When TiRh4ZnCdAl [P4mm] ((2,2) superlattice) is calculated with r2SCAN, the calculated electronic band gap is 0.00 eV.
In experiments on AgAlO2 (Pna21), the band gap is 2.95 eV (powder). When the silver aluminum oxide AgAlO2 [P63/mmc] is calculated with TPSSh, the calculated electronic band gap is 2.41 eV.
We ran r2SCAN-L on intermetallic TaWRh4Ni2 [Amm2] ((1,1) superlattice) and found that its calculated electronic band gap is 0.00 eV.
We ran r2SCAN on ordered Zr0.5Ti0.5MoMgC [P3m1] ((1,1) superlattice) and found that its calculated electronic band gap is 0.00 eV.
Measurements on TiSi (Pnma) find a band gap of 0 eV (metallic, no gap). We ran MGGAC on FeB-type TiSi [Pnma] and found that its calculated electronic band gap is 0.00 eV.
When the vanadium chromium nitride VCrN [P31m] ((1,1) superlattice) is calculated with HSE06, the calculated electronic band gap is 0.00 eV.
When LaAgIn3 [I4mm] is calculated with HSE06, the calculated electronic band gap is 0.00 eV.
We ran HSE06 on the copper silver indium telluride CuAgIn2Te4 [Pm] ((1,1) superlattice) and found that its calculated electronic band gap is 0.16 eV.
When the lithium cobalt silicide LiCo2Si [Fm-3m] is calculated with PBEsol, the calculated electronic band gap is 0.00 eV.
When the cesium gadolinium selenide CsGdSe2 [R-3m] is calculated with TASK, the calculated electronic band gap is 2.82 eV.
When ordered Zn0.5Cd0.5As2 [F222] ((1,1) superlattice) is calculated with HSE06, the calculated electronic band gap is 1.18 eV.
When the magnesium niobium carbide MgNb2C [R-3m] is calculated with PBEsol, the calculated electronic band gap is 0.00 eV.